Formula	Symmetry	System	Theory	Remark	Result	lab value
tetragonal Nb$_4$O$_5$(001) slab	P4$_2$/nmc, tetragonal	9.6 Å film	BLYP	doubtful	WF 3.53 eV	-
monoclinic InAl$_2$NAs$_2$	Cm, monoclinic	-	DFT-LDA	-	mean density of states in a window of roughly ±0.4 eV centred on E$_F$ 0.090 states/eV per atom	-
tetragonal Ta$_3$Nb$_4$Fe	P4/mmm, tetragonal	-	GGA-PBEsol	-	mean density of states in a window of roughly ±0.4 eV centred on E$_F$ 1.079 states/eV per atom; near-E$_F$ spin polarization 2.94 %; largest local spin magnetic moment μ$_{spin}$ 1.050 μB	-
Zr$_2$TiCu	-	slab cut parallel to the (110) plane, about 11 Å thick, with Ag for the outermost Cu	HSE06 hybrid DFT	-	mean density of states in a window of roughly ±0.2 eV centred on E$_F$ 0.739 states/eV per atom	-
tetragonal AgAu$_2$InSb$_2$	P$\bar{4}$m2, tetragonal	-	r2SCAN meta-GGA	-	mean density of states in a window of roughly ±0.4 eV centred on E$_F$ 0.344 states/eV per atom	-
GaAl2As3	P63mc	-	HSE06 hybrid DFT	-	calculated direct band gap 1.869 eV	-
Ga4AlP2As3	P1	neutral Ga vacancy (site 3 of 4), 30-atom cell	GGA-PBEsol	doubtful	net spin magnetization integrated over the cell 0.180 μB; largest local spin magnetic moment μ$_{spin}$ 0.027 μB	-
Sc5ZrIn4	P4/mmm	(110) surface, 4.6 Å film	HSE12s	-	calculated band gap 0.00 eV	-
Cu2GeS2Se	Imm2	(010) surface, 5.6 Å film	r2SCAN meta-GGA	-	IP 4.97 eV	-
orthorhombic Au$_3$In$_2$Sb(010) slab	Cmcm, orthorhombic	11.1 Å film	HSEsol	doubtful	mean density of states in a window of roughly ±0.2 eV centred on E$_F$ 0.392 states/eV per atom	-
Sc2CF2	P-3m1	sheet, 1 layer	r2SCAN+rVV10	doubtful: it includes the strain energy of another functional's geometry	E$_{form}$ -2.70 eV/atom	-
tetragonal La$_2$Pt$_4$Al$_3$Sn	P$\bar{4}$m2, tetragonal	-	GGA-PBEsol	-	E$_{form}$ -1.05 eV/atom	-
orthorhombic SrScPO	Pmc2$_1$, orthorhombic	point defect Cl$_\text{O}$, 1 in 8	GAM	-	calculated largest energy gap near the Fermi level 1.199 eV; calculated E$_{LUMO}$ − E$_{HOMO}$ 0.000 eV	-
tetragonal La$_2$SbTe$_3$	P4/nmm, tetragonal	point defect P$_\text{Te}$ (site 1 of 3), 8.33% P	r2SCAN-L	-	mean density of states in a window of roughly ±0.4 eV centred on E$_F$ 0.267 states/eV per atom	-
cubic barium tin oxide	Pm$\bar{3}$m, cubic	-	GGA-PBEsol	-	volume 14.0 Å³/atom	volume = 13.87 Å³/atom (diffraction)
ordered In$_{0.75}$Ga$_{0.25}$Te	-	2D sheet	r2SCAN meta-GGA	doubtful	E$_{vac}$ − E$_{CBM}$ 4.00 eV	-
rhombohedral BaPd$_2$Au	R$\bar{3}$m, rhombohedral	-	HISS	-	calculated band gap 0.00 eV	-
tetragonal La$_2$Pd$_4$AuSb$_3$	P$\bar{4}$m2, tetragonal	point defect V$_\text{Sb}^{0}$ (4-fold site), 30-atom cell	r2SCAN meta-GGA	-	mean density of states in a window of roughly ±0.4 eV centred on E$_F$ 0.517 states/eV per atom	-
Ti5Te4	I4/m	Mn substituting for Ti (12-fold site), 6.67% Mn	PBEsol+SOC	-	mean density of states in a window of roughly ±0.4 eV centred on E$_F$ 0.830 states/eV per atom; net spin magnetization integrated over the cell 2.006 μB; largest local spin magnetic moment μ$_{spin}$ 2.601 μB; highest atom-resolved orbital moment m$_L$ in absolute value 0.020 μB	-
monoclinic Bi$_3$AsSe$_3$(010) slab	P2$_1$/m, monoclinic	6.3 Å film	DFT-LDA	-	IP 4.73 eV	-
tetragonal HfZr$_2$Pd	P4/mmm, tetragonal	point defect Pd$_\text{Zr}^{0}$, 32-atom cell, from the pure elements	HSE06 hybrid DFT	doubtful: it includes the strain energy of another functional's geometry	formation energy -0.68 eV	-
tetragonal In$_2$GeS	I$\bar{4}$2d, tetragonal	-	PET-OMAD-S (machine-learned potential)	-	minimum optical phonon frequency ω$_{min}$ at the Γ point (imaginary modes negative) 44.33 1/cm	-
monoclinic Ti$_4$Mo$_2$Si$_5$	C2/c, monoclinic	point defect As$_\text{Si}$ (next to 4 Mo, 2 Si and 4 Ti), 1 in 20	HSE06 hybrid DFT	-	ΔE$_{sub}$ 0.67 eV	-
monoclinic ZrPt$_2$S$_6$	C2/m, monoclinic	2D sheet, 1 layer	HSE06+D3	-	average distance from each atom to its closest neighbor 2.399 Å; z$_{max}$ − z$_{min}$ of the atomic positions 2.975 Å; a 3.562 Å; unit-cell parameter b 17.78 Å	-
orthorhombic Ba$_2$CuO$_3$	Immm, orthorhombic	point defect Pt$_\text{Cu}$, 1 in 5	r2SCAN meta-GGA	-	ΔE$_{sub}$ -0.30 eV	-
orthorhombic TiW$_2$MoAl$_{12}$	Pmm2, orthorhombic	-	GGA-PBEsol	-	mean density of states in a window of roughly ±0.4 eV centred on E$_F$ 0.420 states/eV per atom	-
monoclinic Ba$_2$SrB$_2$O$_6$(100) slab	C2/m, monoclinic	8.5 Å film	r2SCAN meta-GGA	-	IP 4.07 eV	-
MoNi3	P63/mmc	(10-10) surface, 4.3 Å film	DFT-LDA	-	mean density of states in a window of roughly ±0.2 eV centred on E$_F$ 0.770 states/eV per atom	-
rhombohedral ordered Ta$_{0.5}$Nb$_{0.5}$C	R3m, rhombohedral	-	HISS	-	mean density of states in a window of roughly ±0.4 eV centred on E$_F$ 0.256 states/eV per atom	-
triclinic NbSe$_2$Cl$_2$	P$\bar{1}$, triclinic	2D sheet, 2 layers	HSE06+D3	-	calculated band gap 2.08 eV	-
cubic Ra$_2$ZrSnO$_6$	Fm$\bar{3}$m, cubic	point defect V$_\text{Zr}^{0}$, 40-atom cell	GGA-PBEsol	-	calculated E$_{LUMO}$ − E$_{HOMO}$ 0.000 eV	-
A15 trimolybdenum silicide	Pm$\bar{3}$n, cubic	-	WC	-	calculated band gap 0.00 eV	band gap = 0 eV (a metal, no gap)